Simulation summary

crystal & space group & measured & method & formation energy [eV per atom] \\
\hline
Ba3N2H4 & R-3m, rhombohedral & - & r²SCAN+rVV10 & -0.69 \\
Ni4YAs2 & P42/mnm, tetragonal & - & r²SCAN+rVV10 & -0.67 \\
Li2RaBi2 & P4/nmm & - & r²SCAN+rVV10 & -0.79 \\
Au3TlPbSb2 & R-3m & - & r2SCAN meta-GGA & -0.04 \\
GaAgBr4 & P-42c, tetragonal & - & HSE06+D3 & -0.76 \\
GaThLa2 & Cmcm, orthorhombic & - & r2SCAN meta-GGA & -0.25 \\
sodium zinc orthosilicate & Pc, monoclinic & - & r²SCAN+rVV10 & -2.37 \\
PtSbSe & P212121 & - & r2SCAN meta-GGA & -0.40 \\
Si3H2Se & C2/m, monoclinic & - & r²SCAN+rVV10 & -0.06 \\
ferric oxyhydroxide & R3m, rhombohedral & FeO(OH) (Pnma): formation enthalpy = -560.8 kJ/mol (powder, 298.15 K, acid-solution calorimetry) & r²SCAN+rVV10 & -1.42 \\
Rh2KP2 & I4/mmm, tetragonal & - & DFT (PBEsol) & -0.77 \\
La3Zn & Pm-3m & - & r²SCANh & -0.07 \\
BeCaSiO4 & I-4, tetragonal & - & r²SCAN+rVV10 & -3.13 \\
thiophosphoryl fluoride & P-3m1, trigonal & - & r²SCAN+rVV10 & -2.11 \\
tin monoselenide & R3m, rhombohedral & SnSe (Pnma): formation enthalpy = -0.459 eV/atom & r2SCAN meta-GGA & -0.41 \\
Nb2Ga7C & R-3m & - & DFT (PBEsol) & -0.21 \\
Th3O5Br2 & C2/m, monoclinic & - & r2SCAN meta-GGA & -3.38 \\
zirconium digermanide & Cmcm, orthorhombic & - & r²SCAN+rVV10 & -0.66 \\
LiBiTe2 & R-3m & - & rev-vdW-DF2 & -0.53 \\
BiSb3O6 & P-1, triclinic & - & r²SCAN+rVV10 & -1.43 \\
MoTe2O7 & Pmn21, orthorhombic & - & r²SCAN+D4 & -1.47 \\
PdRb2O2 & Immm, orthorhombic & - & r2SCAN meta-GGA & -1.12 \\
Ag2TcSc2Li & P4/mmm, tetragonal & - & DFT (PBEsol) & -0.27 \\
Pb(HCO2)(OH) & P-1 & - & r2SCAN meta-GGA & -1.06 \\